rev-vdW-DF2 gives ordered Sn0.375Ge0.625Se [No. 8] (Cm-ordered, unlike-pair fraction 25%) a mean atomic volume of 25.0 Å3/atom. r2SCAN gives Pd2IrGe4 [No. 2] (+2% uniaxial strain parallel to [001]) a mean atomic volume of 16.7 Å3/atom. LDA gives IrBa2O4 [No. 139] a mean atomic volume of 14.6 Å3/atom. LDA gives Ag2AuSn [P3m1] a mean atomic volume of 18.3 Å3/atom. Experiment gives SrBPO5 (P3221) a volume of 11.54 Å³/atom (diffraction). mBEEF gives stillwellite-type SrBPO5 a mean atomic volume of 11.8 Å3/atom. r2SCAN gives CuTiHf [No. 129] (biaxial ε∥ = -0.75%, (110) plane) a mean atomic volume of 16.7 Å3/atom. When unstrained Ni3Mo (Pmmn) is measured, the volume is 11.90 Å³/atom (diffraction). HSE06 predicts that D0a Ni3Mo (biaxial ε∥ = +1.2%, (010) plane) has a mean atomic volume of 11.6 Å3/atom. LDA predicts that RhTeBr [No. 156] has a mean atomic volume of 23.5 Å3/atom. PET-OMAD-S (machine-learned potential) predicts that antiperovskite AlTi3N (biaxial ε∥ = +3%, (111) plane) has a mean atomic volume of 14.1 Å3/atom. r2SCAN predicts that NiAs-type BaO [No. 194] has a mean atomic volume of 20.5 Å3/atom. rVV10 predicts that Ru3V5 [No. 123] (biaxial ε∥ = +1.5%, (001) plane) has a mean atomic volume of 13.9 Å3/atom. PBEsol predicts that ScCuSeTe [No. 160] has a mean atomic volume of 26.2 Å3/atom. PET-OMat-S (machine-learned potential) predicts that WNb4B6 [No. 65] has a mean atomic volume of 10.8 Å3/atom. PET-OMAD-S (machine-learned potential) gives GaY3O6 [No. 36] (at a pressure of 2.5 GPa) a mean atomic volume of 12.8 Å3/atom. PET-OMAD-S (machine-learned potential) gives AuCaAs [No. 187] a mean atomic volume of 22.1 Å3/atom. PBEsol predicts that Hf2ScRbO6 [No. 123] has a mean atomic volume of 14.7 Å3/atom. r2SCAN predicts that CsBiSe2 [No. 166] has a mean atomic volume of 34.3 Å3/atom. Experimentally, C2H8FN4O4P (Cc) has a volume of 9.40 Å³/atom (120 K, diffraction). r2SCAN+D3(BJ) gives C2H8FN4O4P [No. 9] a mean atomic volume of 9.1 Å3/atom. In experiments on InN (P63mc) at ambient pressure, the volume is 15.39 Å³/atom (diffraction). rSCAN gives cubic InN (at a pressure of 15 GPa) a mean atomic volume of 14.2 Å3/atom. r2SCAN predicts that AuLaZn2Te4 [No. 10] (at a pressure of 4 GPa) (remark: doubtful: the cells may differ in a second way, such as a distortion that only some of them made, so their differences needn't come from the stated change) has a mean atomic volume of 26.0 Å3/atom. PBEsol gives CoMgK2H6 [No. 164] (at a pressure of 7.5 GPa) a mean atomic volume of 10.9 Å3/atom. r2SCAN gives Hg6Mg2Sr [No. 71] a mean atomic volume of 24.9 Å3/atom. r2SCAN+D3(BJ) gives Ta2Sn2Se7Te [No. 6] a mean atomic volume of 25.0 Å3/atom. r2SCAN predicts that MoNbSi [No. 62] (at a pressure of 5 GPa) has a mean atomic volume of 15.2 Å3/atom.